Q: What does HSE06 give for TiCaN<sub>2</sub> [Pmmn, No. 59]?
A: The mean atomic volume is 13 Å³ per atom.
When it is measured, the volume is 13.41 Å³/atom (293 K, diffraction).

Q: What does PBEsol give for BiHf<sub>4</sub>AsP<sub>2</sub> [P-6m2, No. 187]?
A: The mean atomic volume is 19 Å³ per atom.

Q: What does r²SCAN give for TaNi7As2 [I4/mmm]?
A: The mean atomic volume is 13 Å³ per atom.

Q: What does PBEsol give for LaNaCs<sub>2</sub>Br<sub>5</sub>Cl [I4mm, No. 107]?
A: The mean atomic volume is 37 Å³ per atom.

Task: estimate the MACE-MPA-0 (machine-learned potential) result for Co<sub>8</sub>Ru [I4/mmm, No. 139].
Answer: mean atomic volume 11 Å³ per atom

Q: What does r²SCAN give for Pd<sub>3</sub>Ni<sub>3</sub>Pt<sub>2</sub>Ge<sub>4</sub>Si<sub>4</sub> [I4mm, No. 107]?
A: The mean atomic volume is 14 Å³ per atom.

Task: estimate the HSE06 result for Ca<sub>4</sub>GeTe<sub>5</sub> [I4, No. 79].
Answer: mean atomic volume 32 Å³ per atom

Task: estimate the PET-MAD-S 1.6 (machine-learned potential) result for PbBa<sub>4</sub>Te<sub>5</sub> [I4/mmm, No. 139].
Answer: mean atomic volume 42 Å³ per atom

Task: estimate the r²SCAN result for copper aluminium diselenide [R3m, No. 160].
Answer: mean atomic volume 22 Å³ per atom
When CuAlSe2 (I-42d) is measured, the volume is 21.54 Å³/atom (diffraction).

Task: estimate the r²SCAN result for zirconium oxide [C2/m, No. 12].
Answer: mean atomic volume 15 Å³ per atom
When ZrO2 (P21/c) is measured, the volume is 11.70 Å³/atom (diffraction).

Q: What does SevenNet-0 (machine-learned potential) give for NbZr<sub>5</sub>C<sub>5</sub> [C2/m, No. 12]?
A: The mean atomic volume is 14 Å³ per atom.

Q: What does r²SCAN give for Mg<sub>4</sub>Ca<sub>3</sub> [P6<sub>3</sub>/m, No. 176]?
A: The mean atomic volume is 31 Å³ per atom.

Task: estimate the rev-vdW-DF2 result for Zr3S3Se2Te [Cm].
Answer: mean atomic volume 25 Å³ per atom

Q: What does PET-OMat-S (machine-learned potential) give for PdRb<sub>2</sub>N<sub>2</sub>O<sub>4</sub>Cl<sub>2</sub> [Cmce, No. 64]?
A: The mean atomic volume is 22 Å³ per atom.
Experiment gives it a volume of 20.71 Å³/atom (diffraction).

Task: estimate the MACE-MPA-0 (machine-learned potential) result for Ga<sub>3</sub>Sr<sub>2</sub> [Cmcm, No. 63].
Answer: mean atomic volume 28 Å³ per atom

Q: What does PET-OMAD-S (machine-learned potential) give for La<sub>2</sub>Mg<sub>6</sub>Ge<sub>3</sub> [P-62m, No. 189]?
A: The mean atomic volume is 23 Å³ per atom.

Task: estimate the HSE06 result for CsAsS<sub>3</sub> [Immm, No. 71].
Answer: mean atomic volume 34 Å³ per atom

Q: What does r²SCAN give for InCr<sub>2</sub>Cl<sub>6</sub> [P-31m, No. 162]?
A: The mean atomic volume is 27 Å³ per atom.

Q: What does rev-vdW-DF2 give for Bi<sub>2</sub>LiK<sub>2</sub>Rb<sub>3</sub> [R-3m, No. 166]?
A: The mean atomic volume is 43 Å³ per atom.

Q: What does r²SCAN give for Pt<sub>2</sub>YLa [Amm2, No. 38]?
A: The mean atomic volume is 24 Å³ per atom.

Q: What does r2SCAN+D3(BJ) give for Ta<sub>5</sub>Ti [P2<sub>1</sub>/m, No. 11]?
A: The mean atomic volume is 18 Å³ per atom.

Task: estimate the rVV10 result for TaMo2Se6 [Cm].
Answer: mean atomic volume 22 Å³ per atom

Q: What does r²SCAN give for RuBaPF [P4/nmm, No. 129]?
A: The mean atomic volume is 20 Å³ per atom.

Task: estimate the PBEsol result for HgSbAs [R3m].
Answer: mean atomic volume 26 Å³ per atom

Q: What does r²SCAN give for La4AlGa3O12 [P-1]?
A: The mean atomic volume is 12 Å³ per atom.

Q: What does PBEsol give for Zr<sub>5</sub>SeO<sub>7</sub> [R3m, No. 160]?
A: The mean atomic volume is 14 Å³ per atom.

Task: estimate the r²SCAN result for Nb<sub>2</sub>HfB<sub>4</sub> [Immm, No. 71].
Answer: mean atomic volume 11 Å³ per atom

Task: estimate the PBEsol result for Bi<sub>4</sub>Ti [C2/c, No. 15] (remark: doubtful: it relaxed to a cell whose proportions differ from the given one's by over 8%).
Answer: mean atomic volume 28 Å³ per atom

Task: estimate the r²SCAN result for Ti<sub>2</sub>MnIn<sub>2</sub>S<sub>6</sub> [C2/m, No. 12].
Answer: mean atomic volume 22 Å³ per atom

Q: What does r²SCAN give for Bi<sub>4</sub>Mg<sub>2</sub>EuSr [Cmcm, No. 63]?
A: The mean atomic volume is 32 Å³ per atom.

Q: What does rev-vdW-DF2 give for AsSb<sub>2</sub>P<sub>3</sub> [Cm, No. 8]?
A: The mean atomic volume is 24 Å³ per atom.

Q: What does PBEsol give for Fe<sub>3</sub>W [Pm-3m, No. 221]?
A: The mean atomic volume is 11 Å³ per atom.